First-principles data

compound	symmetry	system	theory	remark	result	experiment
ordered PdNiSi₀.₅Ge₁.₅	No. 6	-	PBE	doubtful: it includes the strain energy of another functional's geometry	formation energy per atom -0.35 eV/atom	-
PtGe₄STe₄	No. 8	-	rVV10	-	average Pt-site bond length (3 nearest neighbors) 2.574 Å	-
CoAgO₄	No. 38	-	rev-vdW-DF2	-	N(E) within ~0.2 eV of EF 0.686 states/eV per atom	-
Cd₂TiSnO₆	No. 146	biaxially strained by +2% in the (0001) plane, cell otherwise fixed	PET-OMAD-S (machine-learned potential)	-	strain energy Es 11.71 meV/atom; mean in-plane normal stress in the tension-positive convention 7.257 GPa	-
Fe2RhCo	Cmmm	-	PBEsol	doubtful	cell parameter a 5.772 Å; lattice parameter c 2.890 Å	-
Fe₃Pd	No. 221	-	LDA	not the ground state; doubtful	N(E) within ~0.2 eV of EF 1.754 states/eV per atom; Fermi velocity averaged over the Fermi surface 2.507 10⁵ m/s; spin polarisation near the Fermi level 36.37 %; highest spin magnetic moment among all atomic sites 1.519 μB	-
Sr₃FeMoO₇	No. 107	-	PBE+U	-	magnetic moment per atom 0.00 μB/atom	-
SiTi	I-4m2	-	PW91	-	N(E) within ~0.2 eV of EF 0.403 states/eV per atom	-
anatase titanium dioxide	No. 141	-2% equibiaxial strain in (100)	SevenNet-l3i5 (machine-learned potential)	-	lowest optical phonon frequency at Γ (imaginary shown as negative) 76.75 cm-1	-
Ca₂TiTaO₆	No. 87	-	r2SCAN	-	N(E) within ~0.2 eV of EF 0.247 states/eV per atom	-
yttrium niobate	No. 125	-	PBE	doubtful: it includes the strain energy of another functional's geometry	formation energy per atom -3.19 eV/atom	-
SnGeSi2O8	Cmmm	-0.8% biaxial strain in the (001) plane	HSE03	-	calculated E_gap 3.88 eV	-
Na2TaNbO6	P4/mmm	-	HSE06@PBE	-	calculated smallest direct gap 3.914 eV	-
FePtNi₆	No. 225	-	MACE-MPA-0 (machine-learned potential)	without LO-TO splitting	top zone-centre optical mode 279 cm-1	-
NiSn	No. 221	using the NiAl cell parameters	SCAN	-	calculated E_gap 0.00 eV	-
AlGaCdS4	-	sheet	PBE	doubtful	work function 6.50 eV	-
ordered Ga₀.₅Al₀.₅Sb	No. 156	uniaxially strained by +1.5% along [11-20]	PBEsol	-	average transverse strain -0.359 %	-
Hf₂PtNiSi₂	No. 11	-	MACE-MPA-0 (machine-learned potential)	-	volume 15.6 Å³/atom	-
PtTe2	P-3m1	-	HSE06	-	calculated E_gap 0.00 eV	PtTe2 (layered 1T, P-3m1): band gap = 0.5 eV (monolayer, scanning tunneling spectroscopy)
ZnSnO₂	No. 99	-	vdW-DF-cx	doubtful	electron effective mass 0.32 m_0	-
AlBiO₄	No. 113	-	PBEsol	doubtful	calculated smallest direct gap 0.678 eV	-
La₂ScFeO₆	No. 187	-	PBE	not the ground state	formation energy per atom -2.86 eV/atom	-
MoRuSe₂Te₂	No. 10	external pressure of 2 GPa	PET-OMat-S (machine-learned potential)	-	volume 21.3 Å³/atom	-
gallium(II) sulfide	-	ultrathin sheet	PW91	-	calculated smallest direct gap 2.257 eV	-
Nb₈Ni₂SiSb	No. 89	-	PET-OMat-S (machine-learned potential)	without LO-TO splitting	top zone-centre optical mode 417 cm-1	-
V₂W₂CN₃	No. 25	-	PW91	-	N(E) within ~0.2 eV of EF 0.308 states/eV per atom	-
MoCoNiSi₆	No. 107	-	PBE	-	N(E) within ~0.2 eV of EF 0.337 states/eV per atom	-
GaAlB₃N₅	No. 160	-	PBEsol	-	cell parameter a 2.800 Å; lattice parameter c 34.57 Å; density 4.225 g cm⁻³; average nearest-neighbor distance 1.624 Å; shortest center-to-vertex distance in the Ga coordination polyhedron 1.829 Å; largest Ga–ligand distance in the first coordination shell 1.892 Å	-
TiNbCo₆	No. 123	-0.75% equibiaxial strain in (001)	r2SCAN	-	cell parameter a 3.547 Å; lattice parameter c 7.185 Å; density 9.079 g cm⁻³; average nearest-neighbor distance 2.507 Å; shortest center-to-vertex distance in the Nb coordination polyhedron 2.508 Å; largest Nb–ligand distance in the first coordination shell 2.543 Å	-
CuSe	P4/nmm	+2.4% biaxial strain in the (001) plane, other dimensions held	PBE+D3(BJ)	-	average nearest-neighbor distance 2.433 Å; shortest center-to-vertex distance in the Cu coordination polyhedron 2.433 Å; largest Cu–ligand distance in the first coordination shell 2.686 Å	-
chromium(II) fluoride	No. 14	+1.2% equibiaxial strain in (100)	r²SCAN+rVV10	without LO-TO splitting	top zone-centre optical mode 516 cm-1	-
FeCoTe2	Imm2	-	PBEsol	-	largest Te–ligand distance in the first coordination shell 2.653 Å	-